Simulation summary

compound	space group	system	functional	volume [Å³/atom]	lab value
BAl3C3	P6_3/mmc	-	DFT-PBEsol	9.9	-
famatinite-type Cu3AsSe4	-	at 1.5 GPa	DFT (LDA)	20.0	-
CuZnO2	P3m1	-	DFT-PBE	12.1	-
ordered VMoGe1.5Si2.5	Amm2	-	DFT (r2SCAN)	13.7	-
Al3P2As	P3m1	+0.5% uniaxial strain along [0001]	GFN1-xTB (tight binding)	21.5	-
ordered GaAs0.5P0.5	P2_1/m	-	GFN1-xTB (tight binding)	24.4	-
Nb6WC2N5	P3m1	+1.5% biaxial strain in the (0001) plane	DFT-PBEsol	11.0	-
face-centered cubic Li	-	-	PET-OMAD-S (machine-learned potential)	20.2	volume = 21.35 Å³/atom (diffraction)
ordered Cd0.25Zn0.75S0.25Se0.75	R3m	+2% uniaxial strain along [1-100]	DFT (r2SCAN)	23.5	-
half-Heusler LuPtBi	-	-	DFT-PBEsol	23.7	-
SiCN2H5BrCl2	Pmm2	-	rev-vdW-DF2	15.0	-
ordered LiCl0.5Br0.5	P3m1	-	revPBE+D3(BJ)	21.5	-
YSc2In2N5	R3m	-0.75% uniaxial strain along [11-20]	PET-OMAD-S (machine-learned potential)	12.3	-
ordered Al0.5Ga0.5N	R3m	-	MACE-MPA-0 (machine-learned potential)	11.2	-
HfTi2VN4	P2/m	-	DFT-PBE	10.1	-
RbSO2F	P2_1/m	-	SevenNet-0 (machine-learned potential)	21.3	volume = 19.16 Å³/atom (diffraction)
CoPd2Mn	Cm	-	DFT-PBE	14.1	-
ordered Hf0.25Ti0.75O2	C222	+3% biaxial strain in the (100) plane	GFN1-xTB (tight binding)	11.1	-
Ge3Sn2C3	P3m1	-	rev-vdW-DF2	16.3	-
TiSe2O6	P2_1/c	-	SevenNet-0 (machine-learned potential)	15.2	volume = 13.75 Å³/atom (diffraction)
ordered Sn0.25Si0.25Ge0.5	P3m1	+1.6% biaxial strain in the (0001) plane	PET-OMat-S (machine-learned potential)	26.5	-
ordered Cd0.5Zn0.5Te	R3m	-2% biaxial strain in the (0001) plane	DFT-PBE	31.9	-
Ge2Al2S5	P-3m1	-	DFT (LDA)	18.3	-
CoNi2Si6	Immm	-	MACE-MPA-0 (machine-learned potential)	13.2	-